{"formula": "Sc₄C₂SbTe (112̄0) surface", "sg": "P6̄m2", "case": "slab thickness = 3.4 Å", "xc": "TM", "theoretical energy band gap [eV]": 0.00}
{"formula": "SbSe₂", "sg": "C2/m", "case": "isolated sheet, 1 layer thick", "xc": "LDA", "theoretical energy band gap [eV]": 0.98}
{"formula": "Fe₂Rh₆B (111) surface", "sg": "Fm3̄m", "case": "slab thickness = 4.5 Å", "xc": "GGA-PBEsol", "theoretical energy band gap [eV]": 0.00}
{"formula": "ZrSnS₄ (110) surface", "sg": "Imma", "case": "slab thickness = 5.1 Å", "xc": "HSE03", "theoretical energy band gap [eV]": 2.02}
{"formula": "ordered Cd₀.₂₅Zn₀.₇₅S (112̄0) surface", "sg": "R3m", "case": "slab thickness = 9.6 Å", "measured": "Cd0.25Zn0.75S (alloy, P63mc): band gap = 3.2 eV (film, optical absorption)", "xc": "LDA", "theoretical energy band gap [eV]": 1.96}
{"formula": "MnRuNiAl", "sg": "F-43m", "case": "(110) surface, 4.1 Å film", "xc": "HSE", "theoretical energy band gap [eV]": 0.00}
{"formula": "EuCdSn (101̄0) surface", "sg": "P6₃mc", "case": "slab thickness = 8.5 Å", "xc": "HSE", "theoretical energy band gap [eV]": 0.00}
{"formula": "stannite Cu₂HgGeS₄ (100) surface", "case": "slab thickness = 8.2 Å", "measured": "bulk Cu2HgGeS4 (high-temperature orthorhombic, Pmn21): band gap = 1.6 eV", "xc": "HSE", "theoretical energy band gap [eV]": 0.00}
{"formula": "ScPd₅Ag₂", "case": "slab cut parallel to the (100) plane, thickness ≈ 8 Å, indexed as {110} in the underlying tetragonal cell, Cu substituted for the outermost Ag", "xc": "HSE12", "theoretical energy band gap [eV]": 0.00}
{"formula": "K₂MnI₅ (100) surface", "sg": "I4mm", "case": "slab thickness = 12.5 Å", "xc": "HISS", "theoretical energy band gap [eV]": 0.74}
{"formula": "LiAuH₂ (101̄0) surface", "sg": "R3̄m", "case": "slab thickness = 9.1 Å", "xc": "mBEEF", "theoretical energy band gap [eV]": 0.46}
{"formula": "LaPt₂Ga (112̄0) surface", "sg": "P6₃/mmc", "case": "slab thickness = 10.9 Å", "xc": "r²SCAN", "theoretical energy band gap [eV]": 0.00}
{"formula": "Ga₂SbS₄", "sg": "I4/m", "xc": "GGA-PBEsol", "theoretical energy band gap [eV]": 0.00}
{"formula": "Sc6MoAs2", "sg": "P-62m", "case": "(10-10) surface, 6.3 Å film", "xc": "WC", "theoretical energy band gap [eV]": 0.00}
{"formula": "Sc₄Ru₃Ga (101̄0) surface", "sg": "R3̄m", "case": "slab thickness = 3.9 Å", "xc": "HSEsol", "theoretical energy band gap [eV]": 0.00}
{"formula": "MnTiF₆ (001) surface", "sg": "Fm3̄m", "case": "slab thickness = 7.9 Å", "xc": "HISS", "theoretical energy band gap [eV]": 5.22}